First-principles data

Q: What does HSE06 give for CSi₅ (space group #155)?
A: The theoretical smallest valence-to-conduction band gap at the same k-point is 1.527 eV.

Task: estimate the LDA result for C₄H₄Cl₂ (space group #2).
Answer: theoretical smallest valence-to-conduction band gap at the same k-point 2.798 eV

Task: estimate the PBE0 result for C₁₁H₆ClO₃P (space group #2) (under 1.5 GPa).
Answer: theoretical smallest valence-to-conduction band gap at the same k-point 4.034 eV

Experiment gives LiNbO3 (R3c) a smallest direct gap of 4.12 eV (optical absorption) and a Young's modulus of 170 GPa. Experiment gives LiNbO3 (trigonal, R3c) a shear modulus of 66.86 GPa (single crystal, 298 K, Hill average of single-crystal constants, adiabatic, ultrasonic pulse).
Task: estimate the HSE06 result for LiNbO₃ (lithium niobate) (space group #160).
Answer: theoretical smallest valence-to-conduction band gap at the same k-point 5.340 eV, VRH shear modulus G 25.89 GPa, VRH Young's modulus 73.06 GPa, second-order elastic constant C11 244.1 GPa, second-order elastic constant C12 124.5 GPa and second-order elastic constant C13 78.09 GPa

Q: What does HSE12s give for ordered Cd₀.₂Hg₀.₄Zn₀.₄S (space group #20)?
A: The theoretical smallest valence-to-conduction band gap at the same k-point is 1.589 eV.

Task: estimate the PBEsol result for GaY₃Se₄S₂ (space group #1) ((001) plane strained biaxially by +1.2%).
Answer: theoretical smallest valence-to-conduction band gap at the same k-point 1.463 eV

Task: estimate the SCAN0 result for HgMg₂SSe₂ (space group #36) (fixed Cd₂HgSSe₂ cell).
Answer: theoretical smallest valence-to-conduction band gap at the same k-point 3.141 eV

Q: What does HSE06 give for GaAuNa₂F₆ (space group #12) (+1% (100) biaxial strain, out-of-plane dimension fixed)?
A: The theoretical smallest valence-to-conduction band gap at the same k-point is 4.715 eV, the elastic strain energy is 0.214 meV per atom and the ⟨σ∥⟩ (tension positive) is 0.665 GPa.

Task: estimate the HSE06 result for Ge6SnSe8 (space group R-3) (+2.4% shear strain between [1-100] and [0001]).
Answer: theoretical smallest valence-to-conduction band gap at the same k-point 0.945 eV

Experimentally, LiTaO3 (R3c) has a smallest direct gap of 4.9 eV (298 K).
Task: estimate the rVV10 result for LiTaO₃ (lithium tantalate) (space group #63).
Answer: theoretical smallest valence-to-conduction band gap at the same k-point 3.543 eV

Measurements on unstrained PdS (P42/m) find a band gap of 1.6 eV.
Q: What does r2SCAN0 give for vysotskite (palladium sulfide) (space group #84) (+1.2% [100] uniaxial strain)?
A: The theoretical smallest valence-to-conduction band gap at the same k-point is 1.933 eV.

Task: estimate the LDA result for C₈H₁₄O₄ (space group #1) ((010) plane strained biaxially by -0.5%) (remark: doubtful: the cell may not be fully relaxed).
Answer: theoretical smallest valence-to-conduction band gap at the same k-point 5.019 eV

Task: estimate the vdW-DF-C09 result for Ba2GaTaO6 (space group Fm-3m).
Answer: theoretical smallest valence-to-conduction band gap at the same k-point 3.925 eV

Q: What does HSE06 give for ordered Si₀.₄Ge₀.₆ (space group #160)?
A: The theoretical smallest valence-to-conduction band gap at the same k-point is 1.484 eV.

Task: estimate the TASK result for HgPb₄S₅ (space group #166).
Answer: theoretical smallest valence-to-conduction band gap at the same k-point 1.488 eV

Q: What does HSE06 give for Ca₃P₂O₈ (space group #64)?
A: The theoretical smallest valence-to-conduction band gap at the same k-point is 5.894 eV.